{"compound": "Y₂RuIn", "space_group": "Fm-3m, #225", "method": "DFT (r2SCAN)", "formation energy [eV/atom]": -0.40}
{"compound": "LiVO₂", "space_group": "I4₁/amd, #141", "method": "r²SCAN+U", "total magnetic moment per atom [μB per atom]": 0.00}
{"compound": "Zr6OsSb2", "space_group": "P-62m", "method": "DFT (r2SCAN)", "volume [Å^3/atom]": 21.9}
{"compound": "stannite Cu₂ZnGeS₄", "space_group": "I-42m, #121", "method": "DFT (r2SCAN)", "r2SCAN starting-point direct band gap [eV]": 0.76, "expt.": "band gap 2.25 eV (stannite, 300 K, direct)"}
{"compound": "RbAu(IO3)4", "space_group": "P1", "method": "r²SCAN, of the electrons alone, at long wavelengths", "real part of the refractive index": 1.962, "double refraction": 0.315}
{"compound": "HgCl2", "space_group": "Pnma", "method": "r²SCAN+rVV10", "density [g/cm3]": 5.70, "cohesive energy [eV/atom]": 1.97, "expt.": "density 5.44 g/cm³ (orthorhombic, 298 K), cohesive energy 125.8 kcal/mol (298 K)"}
{"compound": "LaNiPbH₂", "space_group": "P6₃/mmc, #194", "method": "DFT (r2SCAN)", "mean screening shift of the Ni 2p3/2 core level [eV]": -0.07}
{"compound": "CdSb-type ZnAs", "method": "r²SCANh", "volume [Å^3/atom]": 19.4, "expt.": "volume 19.49 Å³/atom (300 K, diffraction)"}
{"compound": "Sc₃As₂S", "space_group": "I4/mmm, #139", "method": "DFT (r2SCAN)", "formation energy [eV/atom]": -1.79}
{"compound": "LiScTe2", "space_group": "P-3m1", "method": "G0W0 with spin-orbit coupling", "calculated bandgap energy [eV]": 1.34}
{"compound": "La3TlO", "space_group": "Pm-3m", "method": "r²SCAN+rVV10", "formation energy [eV/atom]": -1.57}
{"compound": "YNiP", "space_group": "I4₁md, #109", "method": "DFT (r2SCAN)", "total solar absorptance of a smooth, flat surface [%]": 52, "localised surface plasmon Q factor (−ε_1/ε_2) for 633 nm light": 0.17, "reflectance at 633 nm [%]": 50}
{"compound": "Zr5Pb3Sb", "space_group": "P63/mcm", "method": "DFT (r2SCAN)", "formation energy [eV/atom]": -0.50}
{"compound": "W-phase YMgZn₂", "method": "DFT (PBEsol)", "line resistivity at 8 nm linewidth and 300 K (square cross-section) [uOhm cm]": 23.9}
{"compound": "Pb5Bi2O4F8", "space_group": "Imm2", "method": "r²SCAN+rVV10", "static relative permittivity": 37.4}
{"compound": "PaGe", "space_group": "Fm-3m, #225", "method": "DFT (r2SCAN)", "resistivity ρ at 300 K [uOhm cm]": 18.9}
{"compound": "NbOCl3·H2O", "space_group": "P21/m", "method": "DD-r²SCANH with spin-orbit coupling", "calculated bandgap energy [eV]": 5.70}
{"compound": "CuHS", "space_group": "Pca21", "method": "r²SCAN+D4", "density [g/cm3]": 3.58}
{"compound": "Lu₃SnC", "space_group": "Pm-3m, #221", "method": "DFT (PBEsol)", "smallest principal value of the phonon-limited resistivity tensor at 300 K [uOhm cm]": 25.85, "resistivity anisotropy ρ_max/ρ_min": 1.00, "line resistivity at 8 nm linewidth and 300 K (square cross-section) [uOhm cm]": 58.5}
{"compound": "Nb4MoSb2Te2", "space_group": "C2/m", "method": "r²SCAN+rVV10", "total magnetic moment per atom [μB per atom]": 0.00}
{"compound": "VCrB₄", "space_group": "R3m, #160", "method": "DFT (PBEsol)", "formation energy [eV/atom]": -0.56}
{"compound": "K2TiOS2", "space_group": "C2/c", "method": "r²SCAN+rVV10", "volume [Å^3/atom]": 22.1}
{"compound": "In3P2SCl", "space_group": "Pmn21", "method": "r²SCAN+rVV10", "CBM effective mass [m₀]": 0.19}
{"compound": "TlBi(IO₃)₄", "space_group": "P2₁2₁2, #18", "method": "r²SCAN+rVV10", "lowest optical phonon frequency at Γ [1/cm]": 30, "maximum zone-center phonon frequency with LO-TO splitting [1/cm]": 798, "smallest principal static dielectric constant": 14.50}
{"compound": "NaBa₂Cu₃As₃", "space_group": "P-62m, #189", "system": "wavelength: 1550, thickness: 10", "method": "r²SCAN, from the optical spectrum", "Drude plasma frequency [eV]": 3.00}
{"compound": "InAl2P3", "space_group": "Imm2", "method": "r²SCAN+rVV10", "CBM effective mass [m₀]": 0.35}
{"compound": "CaZnPH", "space_group": "P3m1, #156", "method": "DFT (r2SCAN)", "effective hole mass m_h* along the direction of largest mass [m₀]": 0.49, "hole DOS mass [m₀]": 0.42, "separation ΔE between the top valence band and the next lower band at the hole band edge [eV]": 0.39, "minimum energy spacing between the highest and second-highest valence bands near the band edge [eV]": 0.32}
{"compound": "Sc2IrPd", "space_group": "Fm-3m", "method": "DFT (PBEsol)", "formation energy [eV/atom]": -0.98}
{"compound": "2H-WTe₂", "space_group": "P6₃/mmc, #194", "method": "r²SCAN+rVV10", "total magnetic moment per atom [μB per atom]": 0.00}
{"compound": "skutterudite Ge₃Ir₂Se₃", "method": "r²SCAN+rVV10", "formation energy [eV/atom]": -0.52}
{"compound": "LiCl", "space_group": "P63mc", "method": "DFT (r2SCAN)", "density [g/cm3]": 1.72, "cohesive energy [eV/atom]": 3.51, "expt.": "LiCl (Fm-3m): cohesive energy 689.66 kJ/mol (298 K); LiCl (rock-salt, Fm-3m): density 2.07 g/cm³"}
{"compound": "Zr₄RhPd", "space_group": "I422, #97", "method": "DFT (r2SCAN)", "spin polarization P of the electric current (P < 0 for minority spin) [%]": 0.0}